Computed values

MACE-MPA-0+D3(BJ) (machine-learned potential) gives ordered WS₁.₅Te₀.₅ in Imm2 (+1.6% (010) biaxial strain) a volume per atom of 20.0 Å³ per atom.

GGA-PBE predicts that SrGaGeH in P3m1 has a volume per atom of 19.8 Å³ per atom.

PET-MAD-S 1.6 (machine-learned potential) gives CdBeSSe in Pmm2 a volume per atom of 20.8 Å³ per atom.

GGA-PBEsol predicts that InTaO2 in R-3m has a volume per atom of 15.1 Å³ per atom.

Experiment gives unstrained GaLaO3 (R-3c) a volume of 11.91 Å³/atom (diffraction). PET-MAD-S 1.6+D3(BJ) (machine-learned potential) gives rhombohedral GaLaO₃ in R3̄c (-1.2% (0001) biaxial strain) a volume per atom of 11.5 Å³ per atom.

LDA gives Mo2S3Se in P3m1 (+0.5% uniaxial strain along [11-20]) a volume per atom of 17.6 Å³ per atom.

Experiment gives TiB (Pnma) a volume of 10.67 Å³/atom (diffraction). LDA gives B27-TiB a volume per atom of 10.2 Å³ per atom.

GGA-PBEsol gives WS₃ in Pm3̄m (-2.4% (111) biaxial strain) a volume per atom of 24.6 Å³ per atom.